DFT results

- Ca2TiO3 in Immm: r²SCAN largest atom-resolved magnetic moment 0.20 Bohr magnetons, saturation magnetisation μ_0M_s 0.00 T, Fermi-level spin polarization magnitude 0.00 %, min(E_non-FM) − EFM -7 meV per magnetic atom
- orthorhombic TaIrCsO6 in Imma: r²SCAN largest atom-resolved magnetic moment 1.01 Bohr magnetons, saturation magnetisation μ_0M_s 0.00 T, min(E_non-FM) − EFM -7 meV per magnetic atom
- rhombohedral Mo3W9Gd8O48 in R3: HSE06 (remark: the magnetic order is undecided) largest atom-resolved magnetic moment 6.87 Bohr magnetons, saturation magnetisation μ_0M_s 0.00 T
- orthorhombic TiFeBiBaO6 in Pmc2_1: r²SCAN+U largest atom-resolved magnetic moment 3.91 Bohr magnetons, saturation magnetisation μ_0M_s 0.00 T, min(E_non-FM) − EFM -70 meV per magnetic atom
- RbMnZrF7 in C2/m: r²SCAN+U+rVV10 (remark: the magnetic order is undecided) largest atom-resolved magnetic moment 4.29 Bohr magnetons, saturation magnetisation μ_0M_s 0.00 T, min(E_non-FM) − EFM -0.5 meV per magnetic atom
- MnVF4 in P2/m: r²SCAN+U largest atom-resolved magnetic moment 4.26 Bohr magnetons, saturation magnetisation μ_0M_s 0.00 T, min(E_non-FM) − EFM -13 meV per magnetic atom
- orthorhombic CrBiO3 in Pnma: r²SCAN+U largest atom-resolved magnetic moment 2.41 Bohr magnetons, saturation magnetisation μ_0M_s 0.00 T, min(E_non-FM) − EFM -30 meV per magnetic atom; vs lab value: CrBiO3 (C2/c): saturation moment per atom = 0.01 μB (in a saturating field, approximate weak net moment of antiferromagnet, below 120 K); CrBiO3 (C2/c): ordered moment = 2.55 μB (for Cr, by neutron diffraction)
- cubic Ir2Sr2O7 in Fd-3m: r²SCAN largest atom-resolved magnetic moment 0.19 Bohr magnetons, saturation magnetisation μ_0M_s 0.08 T, Fermi-level spin polarization magnitude 57 %, min(E_non-FM) − EFM 7 meV per magnetic atom
- Cr2Rh4Ga7 in R-3m: r²SCAN largest atom-resolved magnetic moment 3.16 Bohr magnetons, saturation magnetisation μ_0M_s 0.00 T, Fermi-level spin polarization magnitude 0.00 %, min(E_non-FM) − EFM -6 meV per magnetic atom
- Sr2VMoO6 in P4/mmm: r²SCAN largest atom-resolved magnetic moment 0.87 Bohr magnetons, saturation magnetisation μ_0M_s 0.00 T, Fermi-level spin polarization magnitude 0.00 %, min(E_non-FM) − EFM -25 meV per magnetic atom
- Mo2AlGe3 in C2: r²SCAN (remark: the magnetic order is undecided) largest atom-resolved magnetic moment 0.14 Bohr magnetons, saturation magnetisation μ_0M_s 0.04 T, Fermi-level spin polarization magnitude 6 %, min(E_non-FM) − EFM 0.0 meV per magnetic atom
- SrNi9 in P-1: r²SCAN (remark: the magnetic order is undecided) largest atom-resolved magnetic moment 0.80 Bohr magnetons, saturation magnetisation μ_0M_s 0.48 T, Fermi-level spin polarization magnitude 66 %, min(E_non-FM) − EFM 0.0 meV per magnetic atom
- tetragonal WTaO2F4 in I4/m: r²SCAN+U largest atom-resolved magnetic moment 1.37 Bohr magnetons, saturation magnetisation μ_0M_s 0.00 T, min(E_non-FM) − EFM -35 meV per magnetic atom
- orthorhombic VNb2O4 in Pnnm: r²SCAN+U largest atom-resolved magnetic moment 2.16 Bohr magnetons, min(E_non-FM) − EFM -157.6 meV per magnetic atom
- orthorhombic Ni7O8 in Cmmm: r²SCAN+U largest atom-resolved magnetic moment 1.66 Bohr magnetons, saturation magnetisation μ_0M_s 0.00 T, min(E_non-FM) − EFM -81 meV per magnetic atom
- monoclinic TiMn2O6 in C2/m: r²SCAN largest atom-resolved magnetic moment 2.52 Bohr magnetons, saturation magnetisation μ_0M_s 0.00 T, min(E_non-FM) − EFM -6 meV per magnetic atom
- VAg4Au4 in I4/mmm: r²SCAN largest atom-resolved magnetic moment 2.57 Bohr magnetons, saturation magnetisation μ_0M_s 0.00 T, Fermi-level spin polarization magnitude 0.00 %, min(E_non-FM) − EFM -38 meV per magnetic atom
- orthorhombic MoCoTeO6 in P2_12_12: r²SCAN+U+rVV10 largest atom-resolved magnetic moment 2.61 Bohr magnetons, saturation magnetisation μ_0M_s 0.00 T, min(E_non-FM) − EFM -12 meV per magnetic atom; vs lab value: ordered moment = 3.444 μB (single crystal, for Co, 5 K, single-crystal neutron diffraction)
- monoclinic InFeBi2O6 in Pc: r²SCAN+U largest atom-resolved magnetic moment 3.97 Bohr magnetons, saturation magnetisation μ_0M_s 0.00 T, min(E_non-FM) − EFM -15 meV per magnetic atom
- tetragonal VTiPb2O6 in P4mm: r²SCAN+U largest atom-resolved magnetic moment 0.71 Bohr magnetons, saturation magnetisation μ_0M_s 0.00 T, min(E_non-FM) − EFM -6 meV per magnetic atom
- triclinic Mo3FeS4 in P-1: r²SCAN largest atom-resolved magnetic moment 3.28 Bohr magnetons, saturation magnetisation μ_0M_s 0.00 T, min(E_non-FM) − EFM -24 meV per magnetic atom
- monoclinic In11Co4Ti in P2/m: r²SCAN (remark: the magnetic order is undecided) largest atom-resolved magnetic moment 0.92 Bohr magnetons, saturation magnetisation μ_0M_s 0.00 T, Fermi-level spin polarization magnitude 0.00 %, min(E_non-FM) − EFM -2 meV per magnetic atom
- β-NiMn: r²SCAN largest atom-resolved magnetic moment 3.78 Bohr magnetons, saturation magnetisation μ_0M_s 2.25 T, Fermi-level spin polarization magnitude 39 %, min(E_non-FM) − EFM 139 meV per magnetic atom
- murdochite (Cu6PbO8): r²SCAN+U largest atom-resolved magnetic moment 0.62 Bohr magnetons, saturation magnetisation μ_0M_s 0.00 T, min(E_non-FM) − EFM -52 meV per magnetic atom
- tetragonal VN in I4/mmm: r²SCAN largest atom-resolved magnetic moment 1.05 Bohr magnetons, saturation magnetisation μ_0M_s 0.00 T, Fermi-level spin polarization magnitude 0.00 %, min(E_non-FM) − EFM -94 meV per magnetic atom
- trigonal V3TaHf3C3Cl8 in P3m1: r²SCAN largest atom-resolved magnetic moment 2.38 Bohr magnetons, saturation magnetisation μ_0M_s 0.00 T, Fermi-level spin polarization magnitude 0.00 %, min(E_non-FM) − EFM -136 meV per magnetic atom
- monoclinic Ta2CuO6 in P2_1/c: r²SCAN+U largest atom-resolved magnetic moment 0.74 Bohr magnetons, saturation magnetisation μ_0M_s 0.00 T, min(E_non-FM) − EFM -2 meV per magnetic atom
- monoclinic PtFe2O5 in C2/c: r²SCAN+U largest atom-resolved magnetic moment 3.83 Bohr magnetons, saturation magnetisation μ_0M_s 0.00 T, min(E_non-FM) − EFM -159 meV per magnetic atom
- tetragonal WAl2Cl2 in I4/mmm: r²SCAN (remark: the magnetic order is undecided) largest atom-resolved magnetic moment 0.43 Bohr magnetons, saturation magnetisation μ_0M_s 0.00 T, Fermi-level spin polarization magnitude 0.00 %
- orthorhombic MnW2B2 in Immm: r²SCAN largest atom-resolved magnetic moment 2.00 Bohr magnetons, saturation magnetisation μ_0M_s 0.46 T, Fermi-level spin polarization magnitude 3 %, min(E_non-FM) − EFM 11.3 meV per magnetic atom
- AgFePt2O6 in C2/m: r²SCAN+U (remark: the magnetic order is undecided) largest atom-resolved magnetic moment 4.00 Bohr magnetons, saturation magnetisation μ_0M_s 0.40 T, min(E_non-FM) − EFM 0.0 meV per magnetic atom
- trigonal NiAs2O6 in P-31m: r²SCAN+U+rVV10 largest atom-resolved magnetic moment 1.75 Bohr magnetons, saturation magnetisation μ_0M_s 0.00 T, min(E_non-FM) − EFM -7 meV per magnetic atom; vs lab value: ordered moment = 2.11 μB (for Ni, neutron powder diffraction)